Calculations on Ga₂PAs (Pmn2₁) with CHGNet 0.3.0+D3(BJ) (machine-learned potential) yield an atomic volume of 21.2 Å^3/atom.

With MACE-MPA-0 (machine-learned potential), we obtain for Al₂AsP (P-4m2) (superlattice, 3/3 stacking) an atomic volume of 22.0 Å^3/atom.

Calculations on InGaSbBi (R3m) (1 + 1 superlattice) with DFT (PBEsol) yield an atomic volume of 33.2 Å^3/atom.

Calculations on GaAlNP (Pm) (superlattice, 1/1 stacking) with DFT (PBE) yield an atomic volume of 15.7 Å^3/atom.

With DFT (PBEsol), we obtain for gamma AlTi (superlattice, 1/1 stacking) an atomic volume of 15.8 Å^3/atom.

Calculations on Ag₂ScLaO₄ (P2/c) (superlattice, 2/2 stacking) with DFT (PBEsol) yield an atomic volume of 16.1 Å^3/atom.

With PET-OMat-S (machine-learned potential), we obtain for ZrNbCN (Pmm2) (4 + 4 superlattice) an atomic volume of 11.9 Å^3/atom.

With DFT (PBE), we obtain for TiZrGe₂ (Pmn2₁) an atomic volume of 17.6 Å^3/atom.

With MACE-MPA-0 (machine-learned potential), we obtain for NbTaLiNaO₆ (R3) (superlattice, 1/1 stacking) an atomic volume of 11.8 Å^3/atom.

Calculations on ReWNb (Cmme) (superlattice, 2/2 stacking) with r2SCAN meta-GGA yield an atomic volume of 16.1 Å^3/atom.

With DFT (PBE), we obtain for Cu3RhN (Pm-3m) an atomic volume of 11.6 Å^3/atom.

Calculations on PtPdGeSi (Pm) (superlattice, 1/1 stacking) with MACE-MPA-0 (machine-learned potential) yield an atomic volume of 15.8 Å^3/atom.

Calculations on Ni₂BaP₂ (I4/mmm) with MACE-MPA-0 (machine-learned potential) yield an atomic volume of 18.7 Å^3/atom.

Calculations on AlInGa2Sb4 (P-4m2) (1 + 1 superlattice) with DFT (PBE) yield an atomic volume of 31.7 Å^3/atom.

Calculations on LiNaTe₂ (P3m1) with DFT (PBEsol) yield an atomic volume of 27.9 Å^3/atom.

With r2SCAN+D3(BJ), we obtain for CaH₂ (Fm-3m) an atomic volume of 13.0 Å^3/atom. When CaH2 (Pnma) is measured, the volume is 12.25 Å³/atom (150 K, diffraction).